Task: estimate the PBEsol result for magnesium silver fluoride (Mg₂AgF₅) (No. 63).
Answer: average volume per atom 12.5 A^3/atom

Measurements on unstrained Bi2O2Se (tetragonal anti-ThCr2Si2 type, I4/mmm) find an electron mass of 0.17 m_e (single crystal, in the basal plane, Shubnikov-de Haas).
Q: What does r2SCAN give for Bi₂O₂Se (No. 139) (sheared by +2.25% between the [001] and [100] axes)?
A: The electron effective mass m* is 0.19 m_0.